Computed values

Within PBEsol, 4H hexagonal silver (initial symmetry P63/mmc) (remark: doubtful) is found to have an average Fermi velocity of 13.54 10⁵ m/s. Within HSE03, Fe3NRh (space group Pm-3m) is found to have a net magnetization of 2.00 Bohr magnetons per atom. In the lab, it shows a net moment of 1.66 μB/atom (from the saturation magnetisation). Within PBEsol, AgIn2 (space group C2/m) is found to have a formation energy from the elements of 0.00 eV per atom. CoNiSiV (space group I-4m2) (under 16 GPa pressure) was studied in PBE, where its average Fermi velocity equals 1.976 10⁵ m/s. Within PET-OMat-S (machine-learned potential), Ba3Cd2Sb4 (space group C2/m) ([010] axis strained uniaxially by -1%) is found to have an atomic volume of 36.0 Å³/atom. Experimentally, unstrained Ba3Cd2Sb4 (C2/m) has a volume of 34.31 Å³/atom (120 K, diffraction). AlGaMgO4 (space group R3m) (under 9 GPa pressure) was studied in vdW-DF-C09, where its hole conductivity effective mass (directional harmonic mean) equals 1.028 m_e. Eu4SnSb2 (space group I-42d) was studied in PBE+U, where its cell length a equals 9.917 angstrom and its c lattice constant equals 9.873 angstrom. Within PBE, C2WZr (space group Pmm2) (remark: without LO-TO splitting) is found to have a highest Γ-point phonon frequency of 618 cm-1. Al2C4Ti3W3 (space group P3m1) was studied in vdW-DF-cx, where its density of electronic states g(E) within roughly 0.4 eV on either side of the Fermi level equals 0.382 states/eV per atom. Within RPBE, a sheet of NbMo2ReS8 (+3% biaxial strain in its plane) is found to have an ionisation energy of 5.40 eV. Al4BaPbTe8 (space group P422) (+1.5% biaxial strain parallel to (001)) was studied in SevenNet-l3i5 (machine-learned potential), where its atomic volume equals 35.6 Å³/atom. Pt2CoNiSi4 (space group Pm) was studied in PBEsol, where its Co-site bond length averaged over the 10 nearest neighbours equals 2.510 angstrom.